Task: estimate the DFT-PBE result for B8MnMo (P2/m, monoclinic).
Answer: density of states within about 0.2 eV of the Fermi level 0.130 states/eV per atom, spin polarisation near the Fermi level 16.05 % and largest spin moment on one atom 0.699 μB

Q: What does DFT (LDA) give for Ru2RhNi (P3m1)?
A: The density of states within about 0.2 eV of the Fermi level is 1.279 states/eV per atom and the mean Fermi velocity is 3.210 10⁵ m/s.

Q: What does DFT-PBEsol give for Ga3N5Sb2 (R3m, rhombohedral)?
A: The density of states within about 0.2 eV of the Fermi level is 0.179 states/eV per atom.

Q: What does DFT-PBEsol give for Ag3Al5 (Amm2)?
A: The density of states within about 0.2 eV of the Fermi level is 0.344 states/eV per atom.

Q: What does DFT (LDA) give for L12 ScGa3 (Pm-3m) (remark: doubtful)?
A: The density of states within about 0.2 eV of the Fermi level is 0.435 states/eV per atom and the mean Fermi velocity is 6.038 10⁵ m/s.

Task: estimate the DFT-r2SCAN result for FeNi (R-3m, rhombohedral) (+2% [11-20] uniaxial strain).
Answer: density of states within about 0.2 eV of the Fermi level 0.865 states/eV per atom, mean Fermi velocity 3.767 10⁵ m/s, spin polarisation near the Fermi level -69.09 % and largest spin moment on one atom 2.789 μB
In experiments on unstrained FeNi (alloy, Fm-3m), the ordered moment is 2.6 μB (for Fe, neutron diffuse scattering).

Task: estimate the DFT-PBE result for MoRu3 (Pmmm, orthorhombic).
Answer: density of states within about 0.2 eV of the Fermi level 0.962 states/eV per atom

Task: estimate the LDA (VWN) result for CoMn (R-3m, rhombohedral) (under +1.2% shear between [11-20] and [0001]).
Answer: density of states within about 0.2 eV of the Fermi level 1.670 states/eV per atom and mean Fermi velocity 3.224 10⁵ m/s

Task: estimate the DFT-PBE result for WC-type chromium monocarbide ((0001) biaxial strain, ε = -1%).
Answer: density of states within about 0.2 eV of the Fermi level 0.322 states/eV per atom, mean Fermi velocity 3.677 10⁵ m/s, energy relative to the unstrained cell 3.440 meV/atom and mean in-plane stress, positive in tension -6.975 GPa

Task: estimate the PBE+SOC result for WC-type tungsten mononitride ((0001) biaxial strain, ε = -0.8%).
Answer: density of states within about 0.2 eV of the Fermi level 0.519 states/eV per atom and mean Fermi velocity 6.728 10⁵ m/s

Q: What does optB88-vdW give for SSeTa (P63mc, hexagonal) (at the lattice parameters of ReSSe)?
A: The density of states within about 0.2 eV of the Fermi level is 1.034 states/eV per atom.

Q: What does revPBE give for C15 Al2Sc (Fd-3m, cubic)?
A: The density of states within about 0.2 eV of the Fermi level is 0.604 states/eV per atom.

Q: What does DFT-PBE give for AgCuIn (P3m1)?
A: The density of states within about 0.2 eV of the Fermi level is 0.315 states/eV per atom.

Q: What does DFT-PBE give for ordered Sn0.125Si0.375Ge0.5 (P3m1, trigonal) (remark: doubtful)?
A: The density of states within about 0.2 eV of the Fermi level is 0.033 states/eV per atom.

Q: What does AM05 give for IrNiRu2 (Pmm2, orthorhombic) (+1.5% [100] uniaxial strain)?
A: The density of states within about 0.2 eV of the Fermi level is 1.168 states/eV per atom and the mean Fermi velocity is 3.125 10⁵ m/s.

Q: What does DFT-r2SCAN give for Cd4CuRh (I422, tetragonal) (remark: doubtful: the k-mesh, or the interpolation on it, may be too coarse)?
A: The density of states within about 0.2 eV of the Fermi level is 0.210 states/eV per atom.

Task: estimate the rev-vdW-DF2 result for As3Co2Ni2Sb (Pmm2, orthorhombic) (at 20 GPa).
Answer: density of states within about 0.2 eV of the Fermi level 0.526 states/eV per atom

Q: What does DFT-PBEsol give for ordered PbTe0.5S0.5 (Fmmm, orthorhombic) (at 4 GPa)?
A: The density of states within about 0.2 eV of the Fermi level is 0.331 states/eV per atom.

Q: What does DFT-PBEsol give for NiAs-type titanium monosulfide (-1% [0001] uniaxial strain)?
A: The density of states within about 0.2 eV of the Fermi level is 0.644 states/eV per atom and the mean Fermi velocity is 2.762 10⁵ m/s.

Q: What does DFT-PBEsol give for Co3Pd2RuSi3 (Amm2, orthorhombic) (under +1.5% shear between [001] and [100])?
A: The density of states within about 0.2 eV of the Fermi level is 0.880 states/eV per atom, the spin polarisation near the Fermi level is -29.98 %, the largest spin moment on one atom is 0.784 μB, the energy relative to the unstrained cell is 0.850 meV/atom and the shear stress is 1.483 GPa.

Q: What does LDA (VWN) give for zirconium nitride (ZrN) (Fm-3m, cubic) (at the lattice parameters of NbN)?
A: The density of states within about 0.2 eV of the Fermi level is 0.286 states/eV per atom.

Task: estimate the r²SCAN+rVV10 result for niobium diselenide (NbSe2) (P63/mmc, hexagonal) (at 2 GPa).
Answer: density of states within about 0.2 eV of the Fermi level 0.861 states/eV per atom

Task: estimate the DFT-r2SCAN result for CoGa5Lu (P4/mmm, tetragonal) (-3% [001] uniaxial strain).
Answer: density of states within about 0.2 eV of the Fermi level 0.261 states/eV per atom, energy relative to the unstrained cell 7.750 meV/atom and uniaxial stress, positive in tension -5.082 GPa

Task: estimate the revPBE result for Fe2O3 (R-3c) (-1% biaxial strain in the (0001) plane).
Answer: density of states within about 0.2 eV of the Fermi level 0.792 states/eV per atom, spin polarisation near the Fermi level -98.78 % and largest spin moment on one atom 0.868 μB
In the lab, unstrained Fe2O3 (α, corundum, R-3c) shows an ordered moment of 5 μB (for Fe).